First-principles data

MACE-MPA-0 (machine-learned potential) run on Co2FeNi3 (P2/m, No. 10), (001)-plane biaxial strain: +0.5% finished: volume = 11.2 Å³/atom
r2SCAN meta-GGA run on K3InCl6 (Fm-3m), at 4.5 GPa finished: volume = 27.4 Å³/atom; vs expt.: K3InCl6 (P21/c) at ambient pressure: volume = 27.65 Å³/atom (295 K, diffraction)
PBE+D3(BJ) run on alpha-OSn (P4/nmm, No. 129) finished: volume = 17.5 Å³/atom; vs expt.: volume = 17.48 Å³/atom (diffraction)
WC run on Ge4SiSn3 (Cm, No. 8), (001)-plane biaxial strain: +0.5% finished: volume = 27.4 Å³/atom